{"formula": "CdHgS4Zn2", "sg": "#6", "case": "copper incorporated on the cadmium sublattice, 1 out of 4", "xc": "r2SCAN meta-GGA", "unit-cell parameter a [angstrom]": 6.779, "unit cell dimension b [angstrom]": 3.959, "lattice constant c [angstrom]": 6.905, "average bond length at the dopant site (4 nearest neighbors) [angstrom]": 2.292, "relative change in mean atomic volume [%]": -2.345}
{"formula": "ilmenite CdSnO3", "sg": "R-3", "xc": "DFT-LDA", "calculated largest gap near EF [eV]": 0.969, "calculated energy gap between occupied and unoccupied states [eV]": 0.969, "experiment": "band gap = 3.07 eV (ilmenite)"}
{"formula": "IrSr2", "case": "(110)-cut slab, ca. 8 Å thick, outermost iridium exchanged for cobalt", "xc": "rev-vdW-DF2", "vacuum work function [eV]": 2.94}
{"formula": "GaNbZn2", "sg": "#123", "case": "neutral niobium-site vacancy, simulation box of 32 atoms", "xc": "r2SCAN+SOC", "DOS near EF (about ±0.4 eV) [states/eV per atom]": 0.211}
{"formula": "Cu2Ni5", "sg": "C2/m", "xc": "r2SCAN meta-GGA", "magnetic moment per atom [μ_B/atom]": 0.42}
{"formula": "luzonite AsCu3S4", "case": "tellurium incorporated on the copper sublattice (site 1 of 2), 1 out of 12", "xc": "r2SCAN meta-GGA", "substitution energy [eV]": 2.49}
{"formula": "Sc2TaNbGe2", "sg": "P-4m2", "xc": "DFT (PBEsol)", "remark": "without LO-TO splitting", "top zone-centre optical mode [cm-1]": 252}
{"formula": "Rh2Sb", "sg": "#62", "case": "(100) slab, 5.7-Å-thick slab", "xc": "DFT (PBEsol)", "specific surface energy [J m⁻²]": 1.02}
{"formula": "HfTe4Ti", "sg": "#74", "xc": "HSE06 hybrid DFT", "remark": "doubtful: it includes the strain energy of another functional's geometry", "heat of formation [eV/atom]": -0.88}
{"formula": "Ag8Sn3", "sg": "#12", "case": "(100) slab, 13.6-Å-thick slab", "xc": "HISS", "vacuum work function [eV]": 4.20}
{"formula": "MnNi3", "sg": "#194", "case": "cadmium incorporated on the manganese sublattice, 1 out of 6", "xc": "r2SCAN meta-GGA", "substitution energy [eV]": 1.50}
{"formula": "AgCaGe2", "case": "(010)-cut slab, about 8 Å thick, orientation given in the ordered crystal's axes, with cadmium in place of the outermost silver", "xc": "DFT (PBEsol)", "remark": "doubtful: the k-mesh, or the interpolation on it, may be too coarse", "vacuum work function [eV]": 3.98}
{"formula": "Hf2SSe3", "case": "ultrathin sheet", "xc": "HSE12", "ionization potential [eV]": 6.49}
{"formula": "barium manganese tungstate", "sg": "#139", "xc": "DFT (PBEsol)", "remark": "not the ground state; doubtful: the moment doesn't fit the electron count, so bands are partly filled on this k-mesh", "largest local magnetic moment (spin contribution) [Bohr magnetons]": 4.054, "experiment": "Ba2MnWO6 (Fm-3m): ordered moment = 4.5 μB (for Mn, give or take 0.1, at 2 K, by neutron diffraction, on a powder)"}
{"formula": "Mo8Ti", "sg": "#139", "case": "neutral titanium-on-molybdenum antisite (next to 6 Mo and 2 Ti), supercell of 27 atoms, under titanium-rich conditions", "xc": "r2SCAN meta-GGA", "defect formation energy [eV]": -0.35}
{"formula": "HfZrVSe6", "sg": "R3", "xc": "rev-vdW-DF2", "spin polarization near the Fermi level [%]": 66.12, "largest local magnetic moment (spin contribution) [Bohr magnetons]": 1.232}
{"formula": "MgPdPt6", "sg": "#225", "case": "lithium incorporated on the magnesium sublattice, 1 out of 4", "xc": "vdW-DF3-opt1", "remark": "doubtful: it includes the strain energy of another functional's geometry", "substitution energy [eV]": 0.68}
{"formula": "Cr2Mo3N2Pd2W", "sg": "#69", "xc": "DFT (PBEsol)", "magnetic moment per atom [μ_B/atom]": 0.06}
{"formula": "Cd2Mg2Te5Zn", "sg": "#8", "case": "neutral magnesium-on-zinc antisite, 40-atom simulation cell, with respect to the elemental phases", "xc": "optB88-vdW", "remark": "doubtful: it includes the strain energy of another functional's geometry", "defect formation energy [eV]": -1.24}
{"formula": "Mo3P8Ta3W2", "sg": "#6", "case": "neutral tungsten-on-tantalum antisite (site 2 of 3), 32-atom simulation cell, with respect to the elemental phases", "xc": "DFT (PBEsol)", "defect formation energy [eV]": 1.02}
{"formula": "Cd3SSe2", "sg": "#156", "case": "neutral selenium-site vacancy (site 1 of 4), 36-atom simulation cell, with respect to the elemental phases", "xc": "r2SCAN meta-GGA", "defect formation energy [eV]": 3.02}
{"formula": "Bi3Ga3Zr10", "sg": "#189", "case": "neutral gallium-on-zirconium antisite (next to 3 Bi, 2 Ga and 10 Zr), simulation box of 32 atoms", "xc": "DFT (PBEsol)", "DOS near EF (about ±0.4 eV) [states/eV per atom]": 0.693}
{"formula": "Cu2SSe2Sn", "sg": "#36", "case": "(110) slab, 17.6-Å-thick slab", "xc": "HISS", "ionization potential [eV]": 6.04}
{"formula": "AlMnSi", "sg": "#107", "xc": "vdW-DF-C09", "remark": "doubtful", "conduction-band effective mass [m₀]": 1.13}